Simulation summary

crystal & symmetry & case & method & remark & result & observed \\
\hline
Pb$_2$WO$_5$ & No. 62 & - & DFT-PBE & - & D$_{calc}$ 9.405 g/cm³; average nearest-neighbor distance 2.058 Å; a-axis length 7.442 Å; lattice constant b 5.584 Å; unit-cell edge length c 11.53 Å; mean Pb-site bond distance (CN = 10) 2.883 Å & - \\
VTa$_2$C$_3$ & No. 164 & - & DFT-r2SCAN & - & D$_{calc}$ 11.87 g/cm³; average nearest-neighbor distance 2.175 Å; a-axis length 3.103 Å; unit-cell edge length c 15.06 Å; mean V-site bond distance (CN = 6) 2.142 Å & - \\
GaAl$_5$P$_6$ & No. 6 & - & DFT-PBEsol & - & D$_{calc}$ 2.647 g/cm³; average nearest-neighbor distance 2.365 Å; a-axis length 6.692 Å; lattice constant b 3.868 Å; unit-cell edge length c 9.465 Å; β angle of the conventional unit cell 90.04 degrees & - \\
Bi2TaSe3 & P3m1 & - & PBE+D3(BJ) & - & D$_{calc}$ 9.358 g/cm³; average nearest-neighbor distance 2.766 Å; a-axis length 3.585 Å; unit-cell edge length c 26.65 Å; mean distance between the Ta site and its first-shell neighbors 2.615 Å & - \\
Te & Pm-3m & started as R-3m & rVV10 & - & D$_{calc}$ 6.257 g/cm³; average nearest-neighbor distance 3.235 Å; a-axis length 3.235 Å; d$_{min}$(Te–any atom) 3.235 Å & Te (P3121): density = 6.1 g/cm³ \\
Na2AuClBr2 & P3m1 & - & DFT-PBE & - & D$_{calc}$ 4.744 g/cm³; average nearest-neighbor distance 2.875 Å; a-axis length 4.259 Å; unit-cell edge length c 9.766 Å; mean Au-site bond distance (CN = 6) 2.883 Å & - \\
TaHf5C4Si2 & P-3m1 & - & DFT (LDA) & - & D$_{calc}$ 11.90 g/cm³; average nearest-neighbor distance 2.317 Å; a-axis length 3.220 Å; unit-cell edge length c 18.31 Å; mean distance between the Hf site and its first-shell neighbors 2.243 Å & - \\
GeTiO$_3$ & No. 99 & - & DFT-PBEsol & - & D$_{calc}$ 4.537 g/cm³; average nearest-neighbor distance 1.901 Å; a-axis length 3.715 Å; unit-cell edge length c 4.469 Å; mean Ge-site bond distance (CN = 8) 2.498 Å & - \\
Pb$_2$TiSnO$_6$ & No. 123 & - & DFT-PBE & - & D$_{calc}$ 8.459 g/cm³; average nearest-neighbor distance 2.156 Å; a-axis length 4.060 Å; unit-cell edge length c 8.061 Å; mean Pb-site bond distance (CN = 12) 2.864 Å & - \\
zirconium dioxide & No. 12 & - & DFT-PBEsol & - & D$_{calc}$ 4.649 g/cm³; average nearest-neighbor distance 2.000 Å; a-axis length 13.21 Å; lattice constant b 3.971 Å; unit-cell edge length c 7.024 Å; β angle of the conventional unit cell 107.1 degrees & ZrO2 (baddeleyite, P21/c): density = 5.7 g/cm³ (specific gravity) \\
Sr$_2$MnReO$_6$ & No. 225 & - & DFT-PBEsol & doubtful & D$_{calc}$ 7.218 g/cm³; average nearest-neighbor distance 2.105 Å; a-axis length 7.783 Å; mean Mn-site bond distance (CN = 6) 1.950 Å & - \\
Al$_6$Se$_7$ & No. 11 & - & DFT-PBEsol & - & D$_{calc}$ 4.426 g/cm³; average nearest-neighbor distance 2.528 Å; a-axis length 8.721 Å; lattice constant b 3.787 Å; unit-cell edge length c 16.50 Å; β angle of the conventional unit cell 100.3 degrees & - \\
zirconium tetrabromide & No. 13 & - & r²SCAN+D3(BJ) & - & D$_{calc}$ 4.190 g/cm³; average nearest-neighbor distance 2.550 Å; a-axis length 6.706 Å; lattice constant b 7.810 Å; unit-cell edge length c 6.567 Å; β angle of the conventional unit cell 108.8 degrees & ZrBr4 (cubic, Pa-3): density = 3.98 g/cm³ (298 K) \\
chalcopyrite zinc tin phosphide & - & - & DFT-PBE & - & D$_{calc}$ 4.395 g/cm³; average nearest-neighbor distance 2.437 Å; a-axis length 5.702 Å; unit-cell edge length c 11.44 Å; mean Sn-site bond distance (CN = 4) 2.547 Å & density = 4.527 g/cm³ (chalcopyrite, X-ray), a = 5.65, c = 11.3 Å \\
PbCaTiZrO6 & F-43m & - & DFT-r2SCAN & - & D$_{calc}$ 6.178 g/cm³; average nearest-neighbor distance 2.139 Å; a-axis length 8.034 Å; mean Pb-site bond distance (CN = 12) 2.841 Å & - \\
ordered W$_{0.5}$Mo$_{0.5}$Al$_2$ & No. 22 & - & DFT-PBE & - & D$_{calc}$ 6.949 g/cm³; average nearest-neighbor distance 2.652 Å; a-axis length 4.954 Å; lattice constant b 8.343 Å; unit-cell edge length c 8.967 Å; mean W-site bond distance (CN = 10) 2.753 Å & - \\
TlAlPAs & Pmm2 & - & DFT-PBEsol & - & D$_{calc}$ 5.657 g/cm³; average nearest-neighbor distance 2.465 Å; a-axis length 4.099 Å; lattice constant b 4.135 Å; unit-cell edge length c 5.841 Å; mean Tl-site bond distance (CN = 4) 2.623 Å & - \\
TiTa$_2$CN$_2$ & No. 164 & - & DFT-PBEsol & - & D$_{calc}$ 12.08 g/cm³; average nearest-neighbor distance 2.160 Å; a-axis length 3.080 Å; unit-cell edge length c 7.524 Å; mean Ta-site bond distance (CN = 6) 2.195 Å & - \\
Ga$_2$PN & No. 115 & - & DFT-PBE & - & D$_{calc}$ 4.797 g/cm³; average nearest-neighbor distance 2.127 Å; a-axis length 3.566 Å; unit-cell edge length c 5.020 Å; mean Ga-site bond distance (CN = 4) 2.187 Å & - \\
TaSi$_3$C$_3$Sn & No. 25 & - & DFT-PBE & - & D$_{calc}$ 5.858 g/cm³; average nearest-neighbor distance 2.021 Å; a-axis length 3.053 Å; lattice constant b 7.790 Å; unit-cell edge length c 5.006 Å; mean Ta-site bond distance (CN = 4) 2.775 Å & - \\
Mn$_2$AsP$_2$ & No. 194 & - & rev-vdW-DF2 & - & D$_{calc}$ 6.345 g/cm³; average nearest-neighbor distance 2.299 Å; a-axis length 2.976 Å; unit-cell edge length c 16.84 Å; mean As-site bond distance (CN = 6) 2.458 Å & - \\
tantalum ditelluride & No. 205 & - & DFT (LDA) & - & D$_{calc}$ 9.473 g/cm³; average nearest-neighbor distance 2.768 Å; a-axis length 6.737 Å; mean Te-site bond distance (CN = 3) 2.768 Å & TaTe2 (C2/m): density = 9.4 g/cm³ \\
rock-salt niobium monocarbide & No. 225 & - & DFT-PBE & - & D$_{calc}$ 7.737 g/cm³; average nearest-neighbor distance 2.241 Å; a-axis length 4.483 Å; mean Nb-site bond distance (CN = 6) 2.241 Å & density = 7.8 g/cm³ (face-centred cubic), a = 4.5 Å (fcc) \\
OsS2 & Pnnm & - & DFT-PBEsol & - & D$_{calc}$ 9.205 g/cm³; average nearest-neighbor distance 2.317 Å; a-axis length 4.511 Å; lattice constant b 5.627 Å; unit-cell edge length c 3.616 Å; mean Os-site bond distance (CN = 6) 2.336 Å & OsS2 (cubic, Pa-3): density = 9.47 g/cm³ \\